With r²SCAN, we obtain for alpha-strontium metasilicate (C2/c) a lattice constant a of 12.36 Å, a lattice constant b of 7.158 Å, a lattice constant c of 10.91 Å, a density of 3.635 g/cm³, a mean distance to the nearest neighbour of 1.784 Å and a β of the conventional cell of 111.6 °. Experiment gives it a = 12.305, b = 7.129, c = 10.861 Å (single crystal, single-crystal diffraction, on the paper's own axes) and a density of 3.65 g/cm³ (monoclinic).
With r²SCAN, we obtain for NbTaO5 (Pm) (under 5 GPa pressure) a lattice constant a of 3.813 Å, a lattice constant b of 3.830 Å, a lattice constant c of 6.749 Å, a density of 6.204 g/cm³, a mean distance to the nearest neighbour of 1.909 Å and a shortest distance from Nb to its first shell of neighbours of 1.861 Å.
With HSE, we obtain for BeAs2 (C2/c) (at 4 GPa) a lattice constant a of 10.49 Å, a lattice constant b of 10.49 Å, a lattice constant c of 8.229 Å, a density of 4.917 g/cm³, a mean distance to the nearest neighbour of 2.191 Å and a shortest distance from Be to its first shell of neighbours of 2.167 Å.
With GGA-PBEsol, we obtain for Nb5CrMn4 (P4/mmm) (-1.5% biaxial strain in the (001) plane) a lattice constant a of 2.989 Å, a lattice constant c of 15.34 Å, a density of 8.920 g/cm³, a mean distance to the nearest neighbour of 2.608 Å, a shortest distance from Cr to its first shell of neighbours of 2.620 Å and a longest distance from Cr to its first shell of neighbours of 2.620 Å.
With r²SCAN, we obtain for Sr3Sn2O7 (Cmcm) a lattice constant a of 20.59 Å, a lattice constant b of 5.807 Å, a lattice constant c of 5.731 Å, a density of 5.935 g/cm³ and a mean distance to the nearest neighbour of 2.157 Å. Experiment gives Sr3Sn2O7 (Cmcm) a = 20.688, b = 5.736, c = 5.71 Å (diffraction, on the paper's own axes).
Calculations on thortveitite (scandium disilicate) (C2/m) with HSE yield a lattice constant a of 6.503 Å, a lattice constant b of 8.527 Å, a lattice constant c of 4.692 Å, a density of 3.378 g/cm³, a mean distance to the nearest neighbour of 1.708 Å and a β of the conventional cell of 102.8 °. As measured, Sc2Si2O7 (C2/m) has a = 6.503, b = 8.498, c = 4.682 Å (structure refinement, on the paper's own axes) and a density of 3.3 g/cm³ (thortveitite).
With r2SCAN+D3(BJ), we obtain for AlSCl (P21/m) a lattice constant a of 5.367 Å, a lattice constant b of 3.636 Å, a lattice constant c of 7.382 Å, a density of 2.179 g/cm³, a mean distance to the nearest neighbour of 2.148 Å and a β of the conventional cell of 90.52 °. Experimentally, AlSCl (orthorhombic) has a density of 1.87 g/cm³.
Calculations on Fe13Ge3 (Pm-3m) with r²SCAN yield a lattice constant a of 5.772 Å, a density of 8.149 g/cm³, a mean distance to the nearest neighbour of 2.477 Å, a shortest distance from Fe to its first shell of neighbours of 2.455 Å and a longest distance from Fe to its first shell of neighbours of 2.544 Å. When Fe13Ge3 (Pm-3m) is measured, a = 5.763 Å.
With r²SCAN, we obtain for Ni6TiHf4Mg (Imm2) a lattice constant a of 4.373 Å, a lattice constant b of 6.278 Å, a lattice constant c of 13.24 Å, a density of 10.40 g/cm³, a mean distance to the nearest neighbour of 2.589 Å and a shortest distance from Ni to its first shell of neighbours of 2.505 Å.
With r²SCAN, we obtain for barium metaniobate (Pmma) ((001) plane strained biaxially by +2.4%) a lattice constant a of 10.76 Å, a lattice constant b of 4.017 Å, a lattice constant c of 6.056 Å, a density of 5.319 g/cm³, a mean distance to the nearest neighbour of 2.060 Å and a shortest distance from Ba to its first shell of neighbours of 2.836 Å. In experiments on unstrained BaNb2O6 (phase not stated), the density is 5.44 g/cm³.
With r2SCAN+rVV10, we obtain for MnPS3 (C2/m) a lattice constant a of 6.024 Å, a lattice constant b of 10.44 Å, a lattice constant c of 6.767 Å, a density of 2.972 g/cm³, a mean distance to the nearest neighbour of 2.139 Å and a β of the conventional cell of 107.0 °. Measurements on it find a = 6.08 Å (on the paper's own axes).
Calculations on Bi3In2Sb (P-6m2) (-1.5% axial strain in the [0001] direction) with r²SCAN (remark: doubtful: the k-mesh, or the interpolation on it, may be too coarse) yield a lattice constant a of 5.717 Å, a lattice constant c of 6.407 Å, a density of 8.959 g/cm³, a mean distance to the nearest neighbour of 3.193 Å, a shortest distance from Bi to its first shell of neighbours of 3.203 Å and a longest distance from Bi to its first shell of neighbours of 3.676 Å.
With r²SCAN, we obtain for ZrCu2Sr2Se5 (C2/m) (-1.5% axial strain in the [010] direction) a lattice constant a of 13.67 Å, a lattice constant b of 3.985 Å, a lattice constant c of 9.545 Å, a density of 5.611 g/cm³, a mean distance to the nearest neighbour of 2.568 Å and a shortest distance from Cu to its first shell of neighbours of 2.404 Å.
Calculations on G-phase Al12Mn with r²SCAN yield a lattice constant a of 7.406 Å, a density of 3.096 g/cm³, a mean distance to the nearest neighbour of 2.641 Å, a shortest distance from Mn to its first shell of neighbours of 2.641 Å and a longest distance from Mn to its first shell of neighbours of 2.641 Å. Measurements on it find a = 7.5 Å (1/0 cubic approximant).
Calculations on VNiO4 (C2/m) (-1.5% axial strain in the [010] direction) with r²SCAN yield a lattice constant a of 11.53 Å, a lattice constant b of 3.616 Å, a lattice constant c of 6.579 Å, a density of 4.396 g/cm³, a mean distance to the nearest neighbour of 1.752 Å and a shortest distance from V to its first shell of neighbours of 1.622 Å.
Calculations on GeH2ClI (Pna21) (under 4 GPa pressure) with HSE06+D3 yield a lattice constant a of 8.174 Å, a lattice constant b of 4.009 Å, a lattice constant c of 23.14 Å, a density of 4.152 g/cm³, a mean distance to the nearest neighbour of 1.839 Å and a shortest distance from I to its first shell of neighbours of 2.514 Å.
Calculations on Zr4HfCN4 (R3m) (+0.5% axial strain in the [1-100] direction) with r²SCAN yield a lattice constant a of 3.265 Å, a lattice constant c of 39.76 Å, a density of 8.321 g/cm³, a mean distance to the nearest neighbour of 2.276 Å, a shortest distance from Zr to its first shell of neighbours of 2.278 Å and a longest distance from Zr to its first shell of neighbours of 2.382 Å.
Calculations on Ti3HfSi2Ge2 (Pm) with r²SCAN yield a lattice constant a of 5.105 Å, a lattice constant b of 3.716 Å, a lattice constant c of 6.716 Å, a density of 6.823 g/cm³, a mean distance to the nearest neighbour of 2.547 Å and a β of the conventional cell of 90.55 °.
Calculations on ZnCuS2O8 (C2/m) ((001) plane strained biaxially by +1.5%) with HSE yield a lattice constant a of 7.978 Å, a lattice constant b of 5.322 Å, a lattice constant c of 6.566 Å, a density of 3.827 g/cm³, a mean distance to the nearest neighbour of 1.550 Å and a shortest distance from O to its first shell of neighbours of 1.456 Å.
Calculations on C5RuSe5 (C2/c) (at 8 GPa) with r2SCAN+rVV10 yield a lattice constant a of 11.61 Å, a lattice constant b of 7.037 Å, a lattice constant c of 10.93 Å, a density of 4.619 g/cm³, a mean distance to the nearest neighbour of 1.697 Å and a shortest distance from Se to its first shell of neighbours of 1.670 Å.
Calculations on MnP-type palladium monogermanide (Pnma) with r²SCAN yield a lattice constant a of 5.797 Å, a lattice constant b of 3.544 Å, a lattice constant c of 6.282 Å, a density of 9.215 g/cm³, a mean distance to the nearest neighbour of 2.495 Å and a shortest distance from Pd to another atom of 2.495 Å. In experiments on it, a = 5.782, b = 3.481, c = 6.259 Å (diffraction, on the paper's own axes).
With HSE, we obtain for Ag2BaGeSSe3 (Cm) a lattice constant a of 8.427 Å, a lattice constant b of 10.04 Å, a lattice constant c of 6.493 Å, a density of 5.477 g/cm³, a mean distance to the nearest neighbour of 2.508 Å and a β of the conventional cell of 129.9 °.
With r2SCAN+rVV10, we obtain for SnC2O4 (C2/c) (-1% biaxial strain in the (001) plane) a lattice constant a of 10.15 Å, a lattice constant b of 5.338 Å, a lattice constant c of 8.085 Å, a density of 3.773 g/cm³, a mean distance to the nearest neighbour of 1.398 Å and a shortest distance from Sn to its first shell of neighbours of 2.247 Å. Experimentally, SnC2O4 (C2/c) has a = 10.33, b = 5.48, c = 8.2 Å (powder X-ray diffraction, on the paper's own axes).
With r2SCAN+rVV10, we obtain for Mo2W2SSe7 (P3m1) ((0001) plane strained biaxially by +1.5%) a lattice constant a of 3.339 Å, a lattice constant c of 25.91 Å, a density of 7.594 g/cm³, a mean distance to the nearest neighbour of 2.523 Å, a shortest distance from S to its first shell of neighbours of 2.438 Å and a longest distance from S to its first shell of neighbours of 2.438 Å.
Calculations on ZnIrSc2 (Fm-3m) with GGA-PBEsol yield a lattice constant a of 6.473 Å, a density of 8.511 g/cm³ and a mean distance to the nearest neighbour of 2.803 Å.
Calculations on Al2Ga4N5P (Cm) (under 6 GPa pressure) with r²SCAN yield a lattice constant a of 12.01 Å, a lattice constant b of 3.236 Å, a lattice constant c of 7.688 Å, a density of 4.997 g/cm³, a mean distance to the nearest neighbour of 1.941 Å and a shortest distance from P to its first shell of neighbours of 2.181 Å.
Calculations on Fe6VTi5 (Immm) with GGA-PBEsol yield a lattice constant a of 4.098 Å, a lattice constant b of 5.799 Å, a lattice constant c of 12.30 Å, a density of 7.105 g/cm³ and a mean distance to the nearest neighbour of 2.488 Å.
With HSE, we obtain for TaAl2LiO6 (R-3) a lattice constant a of 4.964 Å, a lattice constant c of 14.26 Å, a density of 5.531 g/cm³ and a mean distance to the nearest neighbour of 1.860 Å.
Calculations on XeF2 (I4/mmm) with HSE06+D3 yield a lattice constant a of 4.392 Å, a lattice constant c of 7.156 Å, a density of 4.074 g/cm³, a mean distance to the nearest neighbour of 1.995 Å, a shortest distance from F to its first shell of neighbours of 1.995 Å and a longest distance from F to its first shell of neighbours of 1.995 Å. Experiment gives it a = 4.315, c = 6.99 Å (tetragonal, single crystal, X-ray and neutron diffraction) and a density of 4.3 g/cm³ (solid, tetragonal).
Calculations on InPt2Ti2Sb (I-42d) ((001) plane strained biaxially by +2.4%) with HSE yield a lattice constant a of 6.306 Å, a lattice constant c of 12.07 Å, a density of 9.996 g/cm³, a mean distance to the nearest neighbour of 2.683 Å, a shortest distance from Ti to its first shell of neighbours of 2.690 Å and a longest distance from Ti to its first shell of neighbours of 3.154 Å.
With GGA-PBEsol, we obtain for Y2Co2CSn2 (C2/m) a lattice constant a of 11.21 Å, a lattice constant b of 3.994 Å, a lattice constant c of 7.109 Å, a density of 7.178 g/cm³, a mean distance to the nearest neighbour of 2.199 Å and a β of the conventional cell of 127.6 °.
With r²SCAN, we obtain for AlAgNiTi (F-43m) a lattice constant a of 6.120 Å, a density of 6.995 g/cm³ and a mean distance to the nearest neighbour of 2.650 Å.